Formula; Space group; System; Theory; Remark; Result; lab value
InCu2Ga; P4/mmm; -; mBEEF; -; DOS within ~0.4 eV of EF 0.302 states/eV per atom; -
MgCdZn5O7; R3m; -; N12-SX; -; "theoretical widest DOS gap near the Fermi level EF 2.147 eV; theoretical HOMO-LUMO gap 2.147 eV"; -
InMgPd14; P4/mmm, No. 123; neutral interstitial hydrogen (H_i), 32-atom cell; DFT-r2SCAN; -; maximum host-atom displacement 0.023 Å; -
B1 NZr; -; tantalum-for-zirconium substitution (TaZr), 1 in 27; rev-vdW-DF2; -; DOS within ~0.4 eV of EF 0.322 states/eV per atom; -
CeY3S6; P21/m; (010) surface, 3.9 Å film; DFT-r2SCAN; -; theoretical Eg 0.99 eV; -
Ba2O6ReSr; C2/m, No. 12; -; DFT-HSE06; doubtful: it includes the strain energy of another functional's geometry; E_f -2.43 eV per atom; -
A15 Nb3Pt; Pm-3n; -; PBEsol+DMFT; -; "long-time d-shell moment in the paramagnet (maximum over sites) 0.151 μB; maximum equal-time d-shell moment 1.737 μB"; -
Al2Ca3Ga4; C2/m, No. 12; neutral calcium vacancy defect (VCa) (12-fold site), 27-atom cell, from the pure elements; TM; doubtful: it includes the strain energy of another functional's geometry; defect formation energy 2.96 eV; -
(010)-oriented Sb6Sc5Zr surface; C2/m, No. 12; 18.4 Å film; PET-MAD-S 1.6 (machine-learned potential); -; surface energy per unit area 1.08 J/m^2; -
S5Se3TaW3; P3m1, No. 156; molybdenum-for-tungsten substitution (MoW) (site 1 of 3), 1 in 9; BEEF-vdW; doubtful: it includes the strain energy of another functional's geometry; ΔE_sub -0.25 eV; -
(010)-oriented C6Nb2Sc3Ta surface; C2/m, No. 12; 4.8 Å film; PBEsol+DMFT; -; "long-time d-shell moment in the paramagnet (maximum over sites) 0.096 μB; maximum equal-time d-shell moment 1.675 μB; mass enhancement factor 1.036"; -
TlCuS; P4/nmm; -; r2SCAN+SOC; -; theoretical Eg 0.18 eV; -
Ga3PtRu2; P4/mmm, No. 123; cobalt-for-ruthenium substitution (CoRu), 1 in 8; DFT-PBEsol; doubtful; ΔE_sub 0.16 eV; -
L12 Fe3Ge; -; -; TM; -; "DOS within ~0.4 eV of EF 0.734 states/eV per atom; degree of spin polarisation around EF -35.83 %; highest spin magnetic moment among all atomic sites 2.188 μB"; ordered moment = 2.2 μB (for Fe, magnetization and Mossbauer spectroscopy)
Mg15Y; P-6m2, No. 187; indium-for-magnesium substitution (InMg) (site 5 of 5), 1 in 30; DFT-PBEsol; -; DOS within ~0.4 eV of EF 0.488 states/eV per atom; -
YRh2Sn; P63/mmc; -; DFT-PBEsol; -; cell volume per atom 18.9 Å³/atom; -
Nb2MoRu; P4/mmm; neutral Nb vacancy, 32-atom cell; DFT-r2SCAN; -; "average outward displacement of the defect's nearest neighbors 0.014 Å; maximum host-atom displacement 0.072 Å"; -
(100)-oriented Ir3Ti4V surface; I4/mmm, No. 139; 6.5 Å film; DFT-PBEsol; -; surface energy per unit area 2.49 J/m^2; -
Se10Sn3Ti2; P-1, No. 2; -; DFT (LDA); -; DOS within ~0.4 eV of EF 0.418 states/eV per atom; -
Ag2SeSiTe2; Cmc2_1, No. 36; -; DFT-HSE06; -; E_f -0.21 eV per atom; -
CuFeSb; -; (11-20) film, about 8 Å thick; DFT-PBEsol; -; "DOS within ~0.2 eV of EF 0.643 states/eV per atom; degree of spin polarisation around EF -21.04 %; highest spin magnetic moment among all atomic sites 2.850 μB"; -
Cd2HgS3; Cmc21; (010) surface, 7.2 Å film; DFT-HSE06; -; theoretical direct band gap 2.279 eV; -
Ni7As2Te; I4/mmm; -; DFT-PBEsol; -; cell volume per atom 12.9 Å³/atom; -
Nb2O6S2TaW; Cm, No. 8; -; rev-vdW-DF2; -; cell volume per atom 14.5 Å³/atom; -
(100)-oriented Au4Cu surface; I4/m, No. 87; 9.6 Å film; DFT-PBEsol; -; WF 5.08 eV; -
(110)-oriented La2NiSn4 surface; Amm2, No. 38; 8.0 Å film; HSE12s; -; theoretical Eg 0.00 eV; -
(100)-oriented PdTa5 surface; Cmmm, No. 65; 4.6 Å film; DFT-PBEsol; -; surface energy per unit area 2.48 J/m^2; -
Bi3InSe6; Cmc2_1, No. 36; -; DFT-PBEsol; -; E_f -0.35 eV per atom; -
ClO4Sb3; P2/c, No. 13; neutral interstitial hydrogen (H_i), 32-atom cell; DFT-r2SCAN; -; maximum host-atom displacement 0.775 Å; -
Nb3SBr7; P3m1; sheet, 2 layers; r2SCAN+D3(BJ); -; "⟨dNN⟩ 2.560 Å; distance between the outermost atomic planes 9.807 Å; average spacing between adjacent layers 6.372 Å"; -
O5Ta2; Cmmm, No. 65; neutral interstitial potassium (K_i), 28-atom cell, from the pure elements; DFT-HSE06; doubtful: it includes the strain energy of another functional's geometry; defect formation energy -0.67 eV; -
(001)-oriented Co4InS8 surface; F-43m, No. 216; 9.6 Å film; DFT-HSE06; -; WF 6.13 eV; -